First-principles data

formula; symmetry; system; method; remark; result; expt.
trigonal Cu4Sc4PO7; P-3m1; dopants far apart; r²SCAN+rVV10; doubtful: it includes the strain energy of another functional's geometry; pairwise interaction energy ΔE_int (positive = repulsive) 0.264 eV; -
In2Cs2As2S; -; (110) slab, slab thickness of about 12 Å, indexed in the ordered cell, Cs atoms nearest the surface replaced with Rb; DFT-PBEsol; -; CBM depth below vacuum 2.6 eV; -
orthorhombic perovskite CrCaO3(001) surface; -; film thickness 7.8 Å; DFT-PBEsol; not the ground state; γ_surf 1.1 J m⁻²; -
tetragonal ordered In0.8Ga0.2P(100) surface; I-4m2; film thickness 8.2 Å; DFT-PBEsol; -; ionization potential (IP) 5.2 eV; -
hexagonal PdCo(11-20) surface; P-6m2; film thickness 6.6 Å; DFT-HSE06; -; maximum atom-resolved spin moment 2.499 μ_B; -
trigonal AlGa3P3Sb; P3m1; -; HSEsol; -; calculated electronic gap between occupied and empty levels 0.046 eV; -
Li2TeF6; P312; -; HSE06+BSE; -; "binding energy E_b of the lowest-energy direct exciton 1.370 eV; lowest bright exciton energy 3.398 eV; n at 589 nm including e–h interaction 1.821"; -
monoclinic In5Ag8Ni; Pm; neutral In vacancy (site 5 of 5), 28-atom simulation cell; DFT-PBEsol; -; density of electronic states g(E) within roughly 0.4 eV on either side of the Fermi level 0.357 states/eV per atom; -
β-uranium disilicide(11-20) surface; -; film thickness 4.0 Å; DFT-r2SCAN; doubtful: it includes the strain energy of another functional's geometry; γ_surf 1.2 J m⁻²; -
hexagonal In3FeSc3Ge2(10-10) surface; P-62m; film thickness 12.2 Å; DFT-r2SCAN; -; density of electronic states g(E) within roughly 0.2 eV on either side of the Fermi level 0.545 states/eV per atom; -
tetragonal AlAu8; I4/mmm; -; EAM (force field); -; atomic volume 17 Å^3/atom; -
monoclinic TiSrF5; C2/c; neutral Ti vacancy, 28-atom supercell, referenced to the pure elements; DFT-HSE06; doubtful: it includes the strain energy of another functional's geometry; defect formation enthalpy ΔH_f 6.4 eV; -
orthorhombic Cu4Au3; Fmmm; -; DFT-r2SCAN; -; atomic volume 14 Å^3/atom; -
Zr8NO2; -; (10-10) film, about 12 Å thick (on the ordered crystal's own axes), with Se for the outermost O; DFT-HSE06; -; calculated VBM–CBM gap 0.0 eV; -
tetragonal WSnCdO6(100) surface; P4_2nm; film thickness 7.3 Å; HISS; -; CBM depth below vacuum 4.7 eV; -
monoclinic Mn2ScYCSi2; Cm; -; DFT-PBEsol; -; net magnetization 0.2 μ_B/atom; -
monoclinic Ga6NP3As2; Pm; neutral Ga antisite on the P site (site 3 of 3), 24-atom supercell, referenced to the pure elements; DFT-HSE06; doubtful; defect formation enthalpy ΔH_f 2.6 eV; -
tetragonal ordered Sr0.5Ca2.5Mg2(110) surface; P4/mmm; film thickness 5.6 Å; DFT-PBEsol; -; work function 2.9 eV; -
monoclinic ordered GaP0.25As0.75; Pm; substitutional Se impurity at the As site (site 5 of 6), sublattice concentration 1/12; DFT-HSE06; -; "calculated width of the largest electronic gap close to E_F 1.293 eV; calculated electronic gap between occupied and empty levels 0.000 eV"; GaP0.25As0.75 (alloy, F-43m): band gap = 1.72 eV (film, photoluminescence)
monoclinic Ti3GeO8; P2; -; DD-RSH-CAM; -; "calculated width of the largest electronic gap close to E_F 4.688 eV; calculated electronic gap between occupied and empty levels 4.688 eV"; -
ilmenite-type lithium niobate; R-3; substitutional Ni impurity at the Li site, sublattice concentration 1/8; LDA+U; -; "net spin magnetization integrated over the cell 1 μ_B; maximum atom-resolved spin moment 1.516 μ_B"; -
orthorhombic GaZn3Cu(010) surface; Cmcm; film thickness 23.0 Å; DFT-r2SCAN; -; "avg. NN distance r_NN 2.514 Å; extent of the slab's atomic coordinates along the surface normal 21.32 Å; shortest interatomic contact 2.448 Å"; -
rhombohedral Ni6Pd; R-3m; -; vdW-DF2; -; "density of electronic states g(E) within roughly 0.4 eV on either side of the Fermi level 1.519 states/eV per atom; spin polarization near E_F -57.56 %; maximum atom-resolved spin moment 0.646 μ_B"; -
tetragonal Zr5Te4; I4/m; substitutional Se impurity at the Te site, sublattice concentration 1/12; DFT-r2SCAN; -; density of electronic states g(E) within roughly 0.4 eV on either side of the Fermi level 0.632 states/eV per atom; -